HSE06@PBE run on zinc-blende gallium nitride (F-43m), neutral Ga vacancy, 32-atom supercell finished: calculated widest gap in the density of states around E_F = 1.383 eV, calculated E_LUMO − E_HOMO = 0.942 eV, total magnetic moment per cell = 3 μB, maximum spin magnetic moment on a single atom = 0.226 μB; vs experiment: undoped GaN (zinc blende, F-43m): band gap = 3.28 eV (direct)
PBEsol run on Cu2GaInO4 (P-3m1) finished: calculated widest gap in the density of states around E_F = 0.458 eV, calculated E_LUMO − E_HOMO = 0.458 eV
mBJ run on AgCl6CsKSc (F-43m) finished: calculated widest gap in the density of states around E_F = 3.709 eV, calculated E_LUMO − E_HOMO = 3.709 eV
PBE run on Fe2O14P4Sr (P-1), neutral Fe vacancy (site 2 of 2), 42-atom supercell (remark: not the ground state) finished: calculated widest gap in the density of states around E_F = 0.200 eV, calculated E_LUMO − E_HOMO = 0.000 eV
PBEsol0 run on In4SSe3 (P3m1), neutral native Se interstitial, 32-atom supercell finished: calculated widest gap in the density of states around E_F = 1.438 eV, calculated E_LUMO − E_HOMO = 1.438 eV
HSE06+D3(BJ) run on lithium orthosilicate (Li4SiO4) (P-1), neutral O vacancy (site 3 of 4), 54-atom supercell finished: calculated widest gap in the density of states around E_F = 4.206 eV, calculated E_LUMO − E_HOMO = 4.206 eV
PBE run on C6Si5Sn (P3m1), neutral Si vacancy (site 2 of 5), 36-atom supercell finished: calculated widest gap in the density of states around E_F = 0.824 eV, calculated E_LUMO − E_HOMO = 0.000 eV
HSE06 run on Ca2Ge (Fm-3m), neutral Ca interstitial, 48-atom cell (remark: doubtful) finished: calculated widest gap in the density of states around E_F = 0.484 eV
r2SCAN+rVV10 run on Cd2O8YZn5 (P1), far configuration finished: calculated widest gap in the density of states around E_F = 0.901 eV, calculated E_LUMO − E_HOMO = 0.000 eV
optB88-vdW run on HgSe6Zn5 (Pm), Cl on the Se site (site 3 of 6), 8.33% Cl substitution finished: calculated widest gap in the density of states around E_F = 0.217 eV, calculated E_LUMO − E_HOMO = 0.000 eV
HSEsol run on NaScNCl (R3m), neutral N vacancy, 52-atom cell finished: calculated widest gap in the density of states around E_F = 2.031 eV, calculated E_LUMO − E_HOMO = 0.757 eV, total magnetic moment per cell = 1 μB, maximum spin magnetic moment on a single atom = 0.084 μB
PBEsol+D3(BJ) run on rhombohedral antimony(III) telluride (R-3m), Cd on the Sb site, site fraction 1/14 finished: calculated widest gap in the density of states around E_F = 0.412 eV, calculated E_LUMO − E_HOMO = 0.000 eV; vs experiment: undoped Sb2Te3 (tetradymite, R-3m): band gap = 0.3 eV (298 K)
PBE0@PBE run on Al3As7Ga4 (Cm), Bi on the As site (site 3 of 7), site fraction 1/21 finished: calculated widest gap in the density of states around E_F = 1.899 eV, calculated E_LUMO − E_HOMO = 1.899 eV
r²SCAN run on Al2GeO7Si (Cm), Fe on the Si site, site fraction 1/4 finished: calculated widest gap in the density of states around E_F = 0.931 eV, calculated E_LUMO − E_HOMO = 0.747 eV
HSE06@PBE run on antimony triselenide (Sb2Se3), free-standing 2D crystal finished: calculated widest gap in the density of states around E_F = 1.034 eV, calculated E_LUMO − E_HOMO = 1.034 eV
PBE+D3(BJ) run on Ge2SiN4 (Cc) finished: calculated widest gap in the density of states around E_F = 2.363 eV, calculated E_LUMO − E_HOMO = 2.363 eV
r2SCANh run on tetragonal rutile tin dioxide finished: calculated widest gap in the density of states around E_F = 2.094 eV, calculated E_LUMO − E_HOMO = 2.094 eV; vs experiment: band gap = 3.5 eV (rutile)
r²SCAN run on O8Si3Sn (Immm) finished: calculated widest gap in the density of states around E_F = 4.564 eV, calculated E_LUMO − E_HOMO = 4.564 eV
mBJ run on Ba2O6TiZr (Fm-3m), neutral Ti vacancy, 40-atom supercell (remark: doubtful: the moment doesn't fit the electron count, so bands are partly filled on this k-mesh) finished: calculated widest gap in the density of states around E_F = 0.907 eV, calculated E_LUMO − E_HOMO = 0.000 eV; vs experiment: undoped Ba2O6TiZr (alloy, Pm-3m): band gap = 3.3 eV (diffuse reflectance)
HSE06@PBE run on Al2AsSb (R3m) finished: calculated widest gap in the density of states around E_F = 1.063 eV, calculated E_LUMO − E_HOMO = 1.063 eV
r2SCAN+D4 run on chalcopyrite AlGaN2, Zn on the Al site, site fraction 1/8 finished: calculated widest gap in the density of states around E_F = 2.966 eV, calculated E_LUMO − E_HOMO = 0.000 eV
B3LYP run on Ga3InSe4 (P3m1), Sn on the Ga site (site 3 of 3), 16.7% Sn substitution finished: calculated widest gap in the density of states around E_F = 0.231 eV, calculated E_LUMO − E_HOMO = 0.000 eV
HSE06 run on HfO4Zn2 (Fd-3m), Y on the Hf site, site fraction 1/4 finished: calculated widest gap in the density of states around E_F = 3.482 eV, calculated E_LUMO − E_HOMO = 0.000 eV, total magnetic moment per cell = 1 μB, maximum spin magnetic moment on a single atom = 0.130 μB
r2SCAN+D3(BJ) run on S3SeSnZr (P3m1) finished: calculated widest gap in the density of states around E_F = 1.009 eV, calculated E_LUMO − E_HOMO = 1.009 eV
PBE run on cubic barium zirconate, neutral Zr vacancy, 40-atom supercell (remark: doubtful: the moment doesn't fit the electron count, so bands are partly filled on this k-mesh) finished: calculated widest gap in the density of states around E_F = 2.913 eV, calculated E_LUMO − E_HOMO = 0.000 eV; vs experiment: undoped BaZrO3 (cubic perovskite, Pm-3m): band gap = 5.3 eV
SCAN run on AgF2Li (I-42d) finished: calculated widest gap in the density of states around E_F = 1.623 eV, calculated E_LUMO − E_HOMO = 1.623 eV
HSE06@PBE run on tin carbide (SnC) (P6_3mc) finished: calculated widest gap in the density of states around E_F = 1.429 eV, calculated E_LUMO − E_HOMO = 1.429 eV
PBEsol run on GeO3Pt (Cc), Ga on the Ge site, 16.7% Ga substitution finished: calculated widest gap in the density of states around E_F = 0.430 eV, calculated E_LUMO − E_HOMO = 0.000 eV
PBE0 run on boron arsenide (BAs) (I-4m2), neutral O interstitial, 32-atom supercell at -0.8% (001) epitaxial strain finished: calculated widest gap in the density of states around E_F = 2.367 eV, calculated E_LUMO − E_HOMO = 2.367 eV; vs experiment: undoped BAs (zincblende, F-43m): band gap = 1.82 eV
rev-vdW-DF2 run on Mo3S8W (Pmm2) finished: calculated widest gap in the density of states around E_F = 0.843 eV, calculated E_LUMO − E_HOMO = 0.843 eV
HSE06@PBE run on β-gallium selenide (P6_3/mmc), neutral native Se interstitial, 32-atom supercell finished: calculated widest gap in the density of states around E_F = 1.372 eV, calculated E_LUMO − E_HOMO = 1.372 eV; vs experiment: undoped GaSe (P63/mmc): band gap = 2.0 eV
HSE06@PBE run on InGa2AlO6 (Cm), neutral O vacancy (next to 2 Ga), 30-atom cell finished: calculated widest gap in the density of states around E_F = 3.500 eV, calculated E_LUMO − E_HOMO = 3.500 eV